DFT results

With MACE-MPA-0 (machine-learned potential), we obtain for ZrHfNiCo3Si4 [P2] a ΔE_f of -0.79 eV/atom.

With revPBE+D3, we obtain for the (110) surface of chalcopyrite CuInSe2 [I-42d] (4.1 Å film) a theoretical VBM–CBM gap of 1.36 eV. When bulk CuInSe2 (I-42d) is measured, the band gap is 1.04 eV (298 K).

With SevenNet-l3i5 (machine-learned potential), we obtain for ordered Sr0.5Ca0.5SnO3 [I-42m] an average volume per atom of 13.4 A^3/atom.

With PBE+D3, we obtain for pyrite-type tin dioxide [Pa-3] a ΔE_f of -1.45 eV/atom. In experiments on SnO2 (P42/mnm), the formation enthalpy is -580.9 kJ/mol (298 K, Barin thermochemical tables).

With rSCAN, we obtain for BaSr3Al2Nb2O12 [I4mm] (remark: doubtful: it includes the strain energy of another functional's geometry) a ΔE_f of -3.28 eV/atom.

With HSE06@PBE, we obtain for a 2D slab of ordered W0.5Mo0.5O3 [Pm] (1-layer slab) (remark: doubtful) a valence band maximum below the vacuum level of 9.93 eV.

Calculations on a sheet of SnGeSe2 [Pmc21] (3 layers) with HSE06@PBE yield a theoretical VBM–CBM gap of 0.84 eV.

With DFT-PBEsol, we obtain for a (100) slab of SiC (silicon carbide) [Ama2] (t_film = 5.7 Å) an average nearest-neighbor distance of 1.694 Å, a slab thickness between the outermost nuclei of 6.128 Å and a smallest interatomic separation of 1.410 Å.